A neutral Sr vacancy in Li9SrPd3 [C2/m] was studied in r²SCAN+rVV10, where its change in total supercell magnetisation on introducing a vacancy equals 0.00 Bohr magnetons.
pyrite-type ZnSe2 was studied in DFT-HSE06, where its calculated lowest direct bandgap equals 2.00 eV.
the copper cadmium gallium selenide CuCd2GaSe4 [I-42m, #121] was studied in DD-r²SCANH with spin-orbit coupling, where its DD-r2SCANH minimum direct gap minus fundamental gap equals 0.00 eV.
AlAsO3 [R-3, #148] was studied in G0W0 with spin-orbit coupling, where its calculated E_gap equals 6.7 eV.
A (112) slab of Mg-Mn-Ga compound Mg2MnGa3 [Cmcm, #63] was studied in DFT-r2SCAN, where its γ_surf equals 0.9 J m⁻².
Within DFT-r2SCAN, Nd2Si2O7 [P21/c] is found to have an incompressibility of 111 GPa.
MgTiF6 [Fm-3m] (no spin) was studied in PBE0, where its average volume per atom equals 14 Å3/atom.
A (10-11) slab of cobalt telluride CoTe [P6_3/mmc, #194] (alternate slab termination) was studied in r²SCAN+rVV10, where its γ_surf equals 1.0 J m⁻².
A (116) slab of iron germanide Fe7Ge [I4/mmm, #139] was studied in DFT-r2SCAN, where its vacuum work function equals 4.5 eV.
Cr5SiB2 [I4/mcm, #140] was studied in DFT-r2SCAN, where its G equals 160 GPa and its tensile modulus equals 363 GPa.
Within r²SCAN+rVV10, Nd2SiS [I41/amd] is found to have a crystal density of 5.62 g/cm3, an energy relative to competing phases of 25 meV/atom and a density of states at the Fermi level of 0.23 per eV per atom.
Within the study of a defect (r²SCAN, against HSE06's band edges), the point defect Al(Ca) in calcium ferrite-type CaAl2O4 [Pnma, #62] is found to have a defect formation energy at mid-gap under the most favorable growth conditions of 0.44 eV.
Within r²SCAN+U, CaFe2Si4O12 [C2] is found to have an incompressibility of 120 GPa.
the palladium chromium telluride PdCrTe4 [P2/m, #10] was studied in r²SCAN+rVV10, where its crystal density equals 7.27 g/cm3, its energy relative to competing phases equals 14 meV/atom, its energy of cohesion equals 3.39 eV atom⁻¹ and its density of states at the Fermi level equals 0.33 per eV per atom.
Within r²SCAN+rVV10, SrPtIn6 [P4/mmm] is found to have a net magnetization of 0.0 μB/atom.
the Ta-W compound Ta5W3 [P4/mmm, #123] was studied in DFT-r2SCAN, where its G equals 64 GPa and its tensile modulus equals 177 GPa.
In the lab, BaAuSn3 (I4mm) shows a volume of 27.75 Å³/atom (293 K, diffraction). Within DFT (LDA), the Ba-Au-Sn compound BaAuSn3 [I4mm, #107] is found to have an average volume per atom of 27 Å3/atom.
ordered Ta0.5Nb2.5C2 [C2/m, #12] was studied in r²SCAN+rVV10, where its crystal density equals 8.88 g/cm3, its energy relative to competing phases equals 54 meV/atom, its energy of cohesion equals 7.94 eV atom⁻¹ and its density of states at the Fermi level equals 0.28 per eV per atom.
ordered Ga0.25Al0.75N [Pm, #6] was studied in r²SCANh, where its net magnetization equals 0.0 μB/atom.
Measurements on Bi2Te2Se (R-3m) find a band gap of 0.3 eV (n-type). tetradymite-type Bi2Te2Se [R-3m] was studied in optB88-vdW, where its calculated lowest direct bandgap equals 0.21 eV.
Within r²SCAN+rVV10, the sodium lithium sulfide NaLiS [P4/nmm, #129] is found to have an incompressibility of 39 GPa.
Within DFT-HSE06, BiSb3Se6 [P2_1/m, #11] is found to have a calculated E_gap of 0.8 eV.
the niobium vanadium phosphide NbV15P64 [C2, #5] was studied in DFT-r2SCAN (remark: the magnetic order is undecided), where its max. atomic moment equals 1.71 Bohr magnetons and its magnetization equals 0.00 T.
A (041) slab of La-Cu-Ag compound La2Cu2Ag [Cmmm, #65] was studied in DFT-r2SCAN, where its vacuum work function equals 3.0 eV.